{"compound": "zircon-type ZrSiO4", "system": "+2% (110) biaxial strain", "method": "SevenNet-0 (machine-learned potential)", "average volume per atom [Å³ per atom]": 11.5, "experiment": "unstrained ZrSiO4 (I41/amd): volume = 10.99 Å³/atom (diffraction)"}
{"compound": "Hg3GeO4", "space_group": "P1", "system": "+0.75% biaxial strain in the (100) plane", "method": "r2SCAN+rVV10", "theoretical VBM–CBM gap [eV]": 2.06}
{"compound": "Cu6 Ge1 Pt1", "space_group": "P-6m2", "method": "SevenNet-l3i5 (machine-learned potential)", "compression modulus [GPa]": 153}
{"compound": "La1 S6 Sc1 Y2", "space_group": "C2/m", "method": "PBEsol", "ΔHf [eV/atom]": -2.08}
{"compound": "Sc5Co4In", "space_group": "P4/mmm", "method": "LDA", "remark": "doubtful", "lowest q = 0 optical phonon frequency ν_opt (minus sign if imaginary) [1/cm]": 52.74}
{"compound": "Al3 Fe2 Pt1", "space_group": "P4/mmm", "system": "+1% strain applied along the [100] axis", "method": "r2SCAN", "density of states within about 0.2 eV of the Fermi energy [states/eV per atom]": 0.594, "degree of spin polarisation around EF [%]": -50.09, "maximum local spin moment [μ_B]": 0.289}
{"compound": "Cd1 O6 Si1 Zn3", "space_group": "R3m", "method": "GW (G0W0@HSE06)", "theoretical VBM–CBM gap [eV]": 2.13}
{"compound": "Pt1 S8 Sn2 Zr1", "space_group": "P3m1", "system": "+2% strain applied along the [1-100] axis", "method": "r2SCAN+rVV10", "remark": "doubtful", "conduction-band effective mass [m0]": 0.67}
{"compound": "Ag1 Au3 Co3", "space_group": "I4mm", "method": "PET-OMat-S (machine-learned potential)", "GH [GPa]": 23.09, "modulus of elasticity (Hill average) [GPa]": 65.56, "elastic tensor component C11 [GPa]": 160.2, "elastic tensor component C12 [GPa]": 111.9, "elastic tensor component C13 [GPa]": 135.1, "elastic tensor component C33 [GPa]": 146.4}
{"compound": "I6 In1 K2 Sc1", "space_group": "R3", "method": "r2SCAN", "conduction-band effective mass [m0]": 1.11}
{"compound": "Lu1 Si2 Zr1", "space_group": "Amm2", "method": "HSE06", "Debye temperature from elastic constants [K]": 426.0}
{"compound": "C3H6CrN2O6", "space_group": "P2_1/m", "system": "at 0.5 gigapascals", "method": "r2SCAN+rVV10", "average volume per atom [Å³ per atom]": 9.7}